Simulation summary

trigonal Pt3SSe5 [P3m1] by rev-vdW-DF2 → calculated density 9.318 g/cm3, mean distance to the closest neighbouring atom 2.516 angstrom, cell length a 3.755 angstrom, lattice parameter c 14.78 angstrom, ⟨d⟩ from the Pt site to its 6 NNs 2.519 angstrom
YAlN2 [P3m1] by GGA-PBEsol → conduction-band effective mass 0.25 m₀
trigonal Hf2ZrCN2 [P-3m1], under uniaxial strain of +3% in the [0001] direction, other dimensions fixed by GGA-PBEsol → mean distance to the closest neighbouring atom 2.296 angstrom, d_min(N–first shell) 2.297 angstrom, distance from nitrogen to the furthest atom in its first coordination sphere 2.311 angstrom
orthorhombic GaBNSb [Pmn21] by PET-MAD-S 1.6 (machine-learned potential) → softest optical mode frequency at q = 0 (negative if unstable) 98.95 cm-1
monoclinic GaAlN2 [Cm], (100) plane strained biaxially by -2.4% by CHGNet 0.3.0 (machine-learned potential) → atomic volume 10.8 Å3/atom
trigonal Ga3PAsSb [P3m1], in the In3PAsSb lattice by revTPSS → calculated band gap E_g 0.00 eV
cubic Mo3Ag [Pm-3n] by GGA-PBE → softest optical mode frequency at q = 0 (negative if unstable) 96.90 cm-1
tetragonal Mg2PbSbBr3 [P4/mmm], under 1 GPa by DFT-LDA → atomic volume 27.6 Å3/atom
RbGeI3 [Pm-3m] by GGA-PBEsol → bulk elastic modulus 21 GPa
orthorhombic ScPb2TaO6 [Amm2] by r2SCAN meta-GGA → ΔH_f -2.61 eV/atom
trigonal YbCrMnBi2 [P3m1], +3% biaxial (0001) strain at constant perpendicular cell length by GGA-PBE (remark: 4f moments left out) → density of states within about 0.2 eV of the Fermi energy 0.511 states/eV per atom, spin polarization near E_F -52.47 %, largest atomic spin magnetic moment 3.976 μ_B, elastic strain energy 11.78 meV/atom, avg. in-plane stress (+ = tension) 2.306 GPa
VCrH [Cm], +1.5% biaxial strain in the (001) plane by GGA-PBE → atomic volume 9.2 Å3/atom
trigonal Sn2Si3C4Ge [P3m1], (0001) plane strained biaxially by -2.25% by rev-vdW-DF2 → density of states within about 0.2 eV of the Fermi energy 0.145 states/eV per atom, avg. in-plane stress (+ = tension) -8.677 GPa
tetragonal bismuth chloride oxide [P4/nmm], under 8 GPa by GW (G0W0 from PBE) (remark: doubtful: the result may have an error that comes from the set-up or the analysis) → calculated band gap E_g 2.57 eV; vs observed: BiOCl (P4/nmm) at ambient pressure: band gap = 3.29 eV (powder, optical absorption edge)
rhombohedral Y2SrTiO6 [R32], under 4 GPa by GGA-PBEsol → calculated lowest direct band-gap energy E_dir 2.372 eV
Sr3ZrMoO7 [I4mm], on the lattice of Sr3TiMoO7 by r2SCAN meta-GGA → density of states within about 0.4 eV of the Fermi energy 0.216 states/eV per atom
trigonal W4S3Se5 [P3m1], (0001) plane strained biaxially by +1% by PBE+D3(BJ) → elastic strain energy 2.797 meV/atom, avg. in-plane stress (+ = tension) 2.511 GPa
orthorhombic TaWRu2 [Pmmm] by PET-OMat-S (machine-learned potential) → bulk elastic modulus 265 GPa
trigonal Zn3SeTe2 [P3m1] by GGA-PBE → ΔH_f -0.52 eV/atom
orthorhombic Ge9C [Imm2] by PET-OMat-S (machine-learned potential) → atomic volume 21.1 Å3/atom
rhombohedral GaAl3O6 [R-3], +1% uniaxial strain parallel to [11-20] by GGA-PBE (remark: doubtful) → harmonic mean of the directional hole effective masses 1.937 m₀
trigonal Ti3V5C4 [P3m1] by GGA-PBE → atomic volume 11.6 Å3/atom
BiFeO3 [Pm-3m] by HSE06 hybrid DFT → largest atomic spin magnetic moment 3.979 μ_B; vs observed: BiFeO3 (R3c): ordered moment = 3.75 μB (for Fe)
cubic ZrNi4Zn [F-43m], -1.6% uniaxial strain parallel to [001] by GGA-PBEsol → atomic volume 12.4 Å3/atom